Calculated properties

PET-OMat-S (machine-learned potential) gives Ga4As3Sb (space group No. 25) a shear modulus (Hill average) of 35.33 GPa, a Young's modulus (Hill average) of 87.14 GPa, a Poisson's ratio (Hill average) of 0.233, a Vickers hardness (empirical estimate) of 5.334 GPa, a longitudinal speed of sound in a polycrystal of 4.450 km/s and a transverse speed of sound in a polycrystal of 2.624 km/s. r2SCAN predicts that InV3Li2O8 (space group No. 12) has a largest spin moment on one atom of 1.670 μB. PBE+SOC predicts that germanium (remark: doubtful) has a density of states within about 0.2 eV of the Fermi level of 0.028 states/eV per atom. r2SCAN predicts that SnPbSr2O6 (space group No. 123) has a calculated band gap of 0.36 eV. PET-OMat-S (machine-learned potential) gives Ga4PAs3 (space group Amm2) (on the lattice of In4PAs3) (remark: without LO-TO splitting) a highest zone-center phonon frequency of 239 cm⁻¹. vdW-DF2 gives gallium nitride (space group No. 194) a volume of 17.8 Å³ per atom. In experiments on GaN (P63mc), the volume is 11.52 Å³/atom (diffraction). HSE06 gives CsTiSSe (space group Pmm2) a net magnetic moment of 0.25 μB per atom. r²SCAN+SOC gives Bi2Mo3Zr3 (space group No. 155) ((0001) biaxial strain, ε = -1%) (remark: doubtful) a density of states within about 0.2 eV of the Fermi level of 0.504 states/eV per atom. PET-OMAD-S (machine-learned potential) predicts that Al4P2AsSb (space group No. 8) has an elastic Debye temperature of 384.1 K. PBEsol gives Pb5AgLa (space group No. 123) ((001) biaxial strain, ε = +0.75%) a calculated band gap of 0.00 eV. EAM (force field) predicts that PdPtFe2 (space group No. 47) has a volume of 13.0 Å³ per atom. PBEsol predicts that AlInCu2Te4 (space group No. 82) (ε_[110] = -2.4%, uniaxial) has a volume of 27.9 Å³ per atom. r²SCAN+SOC predicts that LaCsS2 (space group No. 166) ((0001) biaxial strain, ε = +1%) has a calculated smallest direct gap of 2.902 eV. LDA gives rhombohedral sodium hexafluoroarsenate a volume of 11.5 Å³ per atom. LDA gives Al2GaBAs4 (space group P-42m) (+2.4% biaxial strain in the (001) plane) a volume of 20.4 Å³ per atom. GFN1-xTB (tight binding) gives 4H-silver ((0001) biaxial strain, ε = +1.2%) an energy relative to the unstrained cell of 1.967 meV/atom and a mean in-plane stress, positive in tension of 1.415 GPa. r2SCAN gives SiSn (space group No. 160) a volume of 27.2 Å³ per atom. MACE-MPA-0 (machine-learned potential) predicts that Hg2Cd2Se3Te (space group No. 6) has a formation energy of -0.40 eV per atom. PBE+D4 predicts that Al3InSb2As2 (space group No. 38) has a longitudinal speed of sound in a polycrystal of 4.711 km/s, a transverse speed of sound in a polycrystal of 2.629 km/s and an elastic Debye temperature of 289.4 K. PET-MAD-S 1.6 (machine-learned potential) gives V4C3Si (space group P63/mmc) a bulk modulus of 216 GPa. PBEsol predicts that Ag3Ir (space group No. 25) has a formation energy of 0.33 eV per atom. PBEsol predicts that AlGaB2N4 (space group No. 8) (Cm ordering, 54% unlike pairs) has a volume of 8.3 Å³ per atom. RPBE gives vanadium(II) fluoride (space group No. 136) a volume of 13.4 Å³ per atom. Experimentally, it has a volume of 12.44 Å³/atom (diffraction). LDA predicts that ReMoS3Se (space group No. 156) has a net magnetic moment of 0.06 μB per atom. PBEsol predicts that ZnAgMn6N2 (space group No. 123) (ε_[100] = +0.8%, uniaxial) has a net magnetic moment of 1.06 μB per atom. PET-OMat-S+D3(BJ) (machine-learned potential) predicts that Al2InSc2N5 (space group No. 166) (+1.5% [11-20]/[1-100] shear strain) has an energy relative to the unstrained cell of 1.082 meV/atom and a shear stress of 2.235 GPa. PET-OMAD-S (machine-learned potential) gives Pb4SSeTe2 (space group C2/m) a shear modulus (Hill average) of 25.31 GPa, a Young's modulus (Hill average) of 64.31 GPa, a Poisson's ratio (Hill average) of 0.270, a longitudinal speed of sound in a polycrystal of 3.125 km/s, a transverse speed of sound in a polycrystal of 1.753 km/s and an elastic Debye temperature of 186.7 K. r2SCAN predicts that Mo3WN2 (space group No. 8) ((001) biaxial strain, ε = -3%) has a longest distance from Mo to its first shell of neighbours of 2.184 Å and a strain normal to the (001) plane of 4.405 %. rev-vdW-DF2 gives CdSnO2 (space group No. 39) a volume of 16.2 Å³ per atom. PBE+D3(BJ) gives SrK2H2I2 (space group No. 123) (under 4 GPa pressure) a volume of 28.6 Å³ per atom. r2SCAN gives Nb2SrC2 (space group No. 10) (+2% biaxial strain in (010), no Poisson relaxation) a mean distance to the nearest neighbour of 2.248 Å, a shortest distance from C to its first shell of neighbours of 2.030 Å and a longest distance from C to its first shell of neighbours of 2.188 Å. PBE+D3(BJ) predicts that MoWS3Te (space group No. 156) (+0.75% [1-100]/[0001] shear strain) has a hole mass (harmonic mean over directions) of 0.851 m_e, an energy relative to the unstrained cell of 0.070 meV/atom and a shear stress of 0.177 GPa.